First-principles data

In experiments on SrZrO3 (Pnma), the field gradient asymmetry is 0.62 (for Sr, by nuclear magnetic resonance) and the quadrupole coupling is 31.2 MHz (for Sr, for ⁸⁷Sr, by nuclear magnetic resonance). Calculations on strontium zirconate (#99) with r²SCAN yield an electric field gradient (EFG) V_zz at strontium nuclei of 1.28 ×10²¹ V/m², a Sr quadrupolar asymmetry parameter η_Q of 0.00, a Sr NQCC (absolute value) of 9.42 MHz, a highest pure quadrupole resonance frequency of strontium of 1.57 MHz, an electric field gradient (EFG) V_zz at zirconium nuclei of 0.62 ×10²¹ V/m² and a Zr quadrupolar asymmetry parameter η_Q of 0.00. With r²SCAN+rVV10, we obtain for K2NaPaTe4 (P2/m) a NN Pa–Te separation of 2.93 Å, a NN Na–Te separation of 3.18 Å and a NN K–Te separation of 3.40 Å. With r²SCAN+rVV10, we obtain for In₂Mg₂SSe₄ (#164) an E_hull of 38 meV/atom, a cohesive energy of 3.59 eV atom⁻¹ and a D_calc of 4.65 g/cm3. With r²SCAN+rVV10, we obtain for Cs2SiTeSeS (C2/m) a NN Si–S separation of 2.21 Å, a NN Si–Se separation of 2.22 Å, a NN Si–Te separation of 2.46 Å and a NN Cs–Se separation of 3.54 Å. Calculations on CrNi₆Au intermetallic (#123) with r²SCAN yield an electric field gradient (EFG) V_zz at chromium nuclei of 1.00 ×10²¹ V/m², a Cr quadrupolar asymmetry parameter η_Q of 0.00, a Cr NQCC (absolute value) of 3.64 MHz and a highest pure quadrupole resonance frequency of chromium of 1.82 MHz. Calculations on Zr₃NbBi intermetallic (#12) with r²SCAN yield a N(E_F) with SOC of 0.75 per eV per atom. Calculations on ZrAuGa intermetallic (#187) with r²SCAN yield a ⟨q_Bader⟩(Zr) of 1.66 e, a ⟨q_Bader⟩(Au) of -1.49 e and a ⟨q_Bader⟩(Ga) of -0.17 e. With r²SCAN, we obtain for CaNi₅Ga₇ intermetallic (#44) a spectral width of the indefinite-permittivity range of 0.00 eV and an average imaginary part of the interband relative permittivity (800–2500 nm) of 50.